- GeO4Si (Cmmm), uniaxial [100] strain of +1.6%: PBE+D3 computed smallest direct gap 2.457 eV
- NbP2Ta (Imm2), uniaxial [010] strain of -0.5%: MACE-MPA-0 (machine-learned potential) lowest optical phonon frequency at Γ (imaginary shown as negative) 122.3 cm-1
- fluorite CaF2: DFT-PBEsol theoretical density 3.260 g/cc, average distance from each atom to its closest neighbor 2.346 Å, a 5.418 Å, average distance from the Ca site to its 8 nearest neighbors 2.346 Å [measured: density 3.18 g/cm³ (CaF2 type), a = 5.46 Å (fluorite, 298 K)]
- AlCs2I6Li (P4/mmm): MACE-MPA-0 (machine-learned potential) heat of formation -1.20 eV per atom
- rock-salt LaTe (Fm-3m), +1.5% biaxial strain in the (110) plane: r²SCAN+rVV10 density of states within about 0.2 eV of the Fermi energy 0.692 states/eV per atom, mean carrier speed at the Fermi energy 6.493 10⁵ m/s
- AlN4Sc2Y (R-3m): DFT (r2SCAN) compression modulus 207 GPa
- TiSi (Cmmm), +1% uniaxial strain along [001]: rSCAN density of states within about 0.2 eV of the Fermi energy 0.537 states/eV per atom
- SiO2 (P6222), +2.4% biaxial strain in the (0001) plane, other dimensions held: DFT-PBE computed smallest direct gap 5.636 eV [measured: unstrained SiO2 (P42/mnm): optical gap 8.75 eV (single crystal, 290 K, optical absorption threshold)]
- CSi7 (P-43m): DFT (LDA) ν_H 0.225, H_V (empirical estimate) 11.63 GPa, polycrystalline P-wave velocity 9.164 km/s, aggregate shear-wave velocity V_S 5.459 km/s, θ_D^el 703.2 K
- CdMgO6Zn4 (Cm): DFT-PBE cell volume per atom 13.1 Å³/atom
- NiTm2Y (Pnma): DFT-PBE a 6.795 Å, b 9.454 Å, c 6.254 Å
- PtS4Se4Sn2Zr, ultrathin sheet, uniaxially strained in-plane by +0.75%, normal to a shortest lattice vector: DFT-PBEsol strain energy per atom 0.470 meV atom⁻¹, uniaxial stress (tension positive) 0.499 N/m